We ran PBE on BaSrCr2O6 in Fm-3m (+1% biaxial strain in the (001) plane) (remark: doubtful: differences from other cells or methods may come from unequal k-meshes, smearings or other settings) and found that its maximum spin magnetic moment on a single atom is 1.413 μB. We ran r²SCAN on Li3AsO4 in I4/mmm and found that its conduction-band effective mass is 0.98 m_e. We ran LDA on orthorhombic MgMn2Se3 in No. 63 ((001) biaxial strain, ε = +3%) and found that its calculated minimum direct band gap is 0.408 eV. When D023 ZrAl3 in I4/mmm (+1.5% biaxial strain in the (001) plane) is calculated with r²SCAN, the volume is 17.6 Å3/atom. When unstrained ZrAl3 (I4/mmm) is measured, the volume is 17.28 Å³/atom (diffraction). When monoclinic HfTi3Ge2Si6 in No. 3 (12 GPa) is calculated with LDA, the density of states within about 0.4 eV of the Fermi energy is 0.340 states/eV per atom. We ran TPSS on tetragonal Sr2PtTeO6 in No. 87 (6 GPa) (remark: doubtful: the gap is so narrow that the bands may be crossed or inverted) and found that its calculated minimum direct band gap is 0.088 eV. We ran PBE+D3(BJ) on trigonal ZrPCl in No. 156 ((0001) biaxial strain, ε = +1.6%) and found that its lattice strain perpendicular to the (0001) planes is -0.728 %. We ran PET-OMat-S (machine-learned potential) on HfTaSi2 in R-3m (-1% uniaxial strain along [11-20]) and found that its volume is 18.0 Å3/atom. When cubic VRh3 in No. 221 is calculated with PBEsol, the volume is 13.2 Å3/atom. Measurements on it find a volume of 13.66 Å³/atom (diffraction). We ran PBE on tetragonal CuCdS2 in No. 115 (remark: without LO-TO splitting) and found that its highest optical phonon frequency at Γ is 278 cm⁻¹. When β-SnSe is calculated with LAK, the conduction-band effective mass is 0.21 m_e. We ran MACE-MPA-0 (machine-learned potential) on orthorhombic HfZr3Ti2N6 in No. 38 ((001) biaxial strain, ε = -3%) and found that its volume is 11.0 Å3/atom.